DFT results

Calculations on ordered Sn$_{0.5}$Ge$_{0.5}$ (P6$_3$/mmc) with GFN1-xTB (tight binding) (remark: doubtful: it relaxed to a cell whose proportions differ from the given one's by over 8%) yield a relative energy vs. the P2/c polymorph of -29.21 meV atom⁻¹.

Calculations on ordered ZnSn$_{0.5}$Si$_{0.5}$O$_3$ (R3) with SevenNet-l3i5 (machine-learned potential) yield an E$_{form}$ of -1.8 eV per atom.

Calculations on Li2Ag3 (I4/mmm) with DFT-PBE (remark: doubtful: the k-mesh, or the interpolation on it, may be too coarse) yield a density of electronic states g(E) within roughly 0.2 eV on either side of the Fermi level of 0.286 states/eV per atom.

Calculations on Na3TaNb2O9 (Cm) with DFT-PBEsol yield a ρ of 5.202 g/cc, an avg. NN distance r$_{NN}$ of 2.037 Å, a lattice parameter a of 5.582 Å, a unit-cell edge length b of 16.71 Å, a unit cell dimension c of 3.968 Å and a cell angle beta (conventional cell) of 90.32 deg.

With DFT-PBEsol, we obtain for inverse perovskite InSc$_3$C an average volume per atom of 18 Å3/atom.

With SevenNet-l3i5 (machine-learned potential), we obtain for Ru$_6$LuYC$_4$ (P6/mmm) ((0001) biaxial strain, ε = +1.5%) an energy relative to the unstrained structure of 7.562 meV atom⁻¹ and a mean in-plane normal stress in the tension-positive convention of 6.380 GPa.

With EAM (force field), we obtain for Al$_2$CuAg (Pmm2) (remark: doubtful: it relaxed to a cell whose proportions differ from the given one's by over 8%) an average volume per atom of 16 Å3/atom.

Calculations on HfZrTa2O8 (P-4m2) with r2SCAN+rVV10 (remark: doubtful) yield a density of electronic states g(E) within roughly 0.4 eV on either side of the Fermi level of 0.536 states/eV per atom.

In experiments on RuGa2 (Fddd), the formation enthalpy is -123 kJ/mol (give or take 0.017, by direct synthesis calorimetry). With SevenNet-l3i5 (machine-learned potential), we obtain for RuGa$_2$ (P4/mmm) an E$_{form}$ of -0.4 eV per atom.

With DFT (LDA), we obtain for soda niter (NaNO$_3$) (external pressure of 4 GPa) a m$_e$* of 2.62 m0.

With PBE0@PBE, we obtain for ordered W$_{0.5}$Mo$_{0.5}$STe (P3m1) ((0001) biaxial strain, ε = -1.5%) a calculated band gap of 1.2 eV.

With PET-OMat-S+D3(BJ) (machine-learned potential), we obtain for ZnHgNCl (P3m1) a wavenumber of the lowest-lying optical phonon at the Brillouin zone centre (negative if imaginary) of 25.10 cm⁻¹.

Calculations on a 2D sheet of GeCrTe$_3$ (biaxial strain ε$_∥$ = +0.8%) with rSCAN yield an IP of 5.2 eV.

With DFT-PBEsol, we obtain for ordered CdS$_{0.5}$Se$_{0.5}$ (P-4m2) (+4.5% (001) biaxial strain, out-of-plane dimension fixed) a wavenumber of the lowest-lying optical phonon at the Brillouin zone centre (negative if imaginary) of 52.95 cm⁻¹.

With DFT-PBEsol, we obtain for ordered In$_{0.25}$Ga$_{0.75}$P$_{0.75}$As$_{0.25}$ (Cm) ((001) biaxial strain, ε = -1%) a m$_e$* of 0.09 m0.

Calculations on CrNaK$_4$O$_4$ (Pmmn) with PBE+U yield a lattice parameter a of 7.899 Å, a unit-cell edge length b of 8.271 Å and a unit cell dimension c of 6.066 Å.

With r2SCAN0, we obtain for AlGaYN$_3$ (Cm) (Cm atomic arrangement with 57% mixed pairs) a calculated band gap of 4.6 eV.

With PET-OMat-S (machine-learned potential), we obtain for RhCo$_3$ (P-6m2) an average volume per atom of 12 Å3/atom.

When CdS (F-43m) is measured, the highest zone-centre phonon is 246 cm⁻¹ (film, 4.1 nm, 100 K, in situ resonant Raman). With DFT (LDA), we obtain for NaCl-type CdS (remark: without LO-TO splitting) an ω$_{max}$(Γ) of 161 cm⁻¹.

With DFT (r2SCAN), we obtain for Ge2Sb2S2Te3 (Cm) (at 2 GPa) an average volume per atom of 28 Å3/atom.

With HSE06@PBE, we obtain for PbCsBr$_3$ (Amm2) a calculated lowest direct bandgap of 2.239 eV.

With DFT (LDA), we obtain for Sn$_2$KCl$_5$ (I4/mcm) (external pressure of 2 GPa) an average volume per atom of 23 Å3/atom.

With DFT (LDA), we obtain for Al$_2$Ge$_4$O$_{11}$ (P-1) (-1% [010] uniaxial strain) a calculated lowest direct bandgap of 2.187 eV.

With PBEsol+D3(BJ), we obtain for AuO2F6 (P-1) (+1.5% biaxial strain in the (001) plane) (remark: doubtful: the average over energy may be far from the value at the Fermi level itself, and can even change the other way) a density of electronic states g(E) within roughly 0.2 eV on either side of the Fermi level of 0.915 states/eV per atom.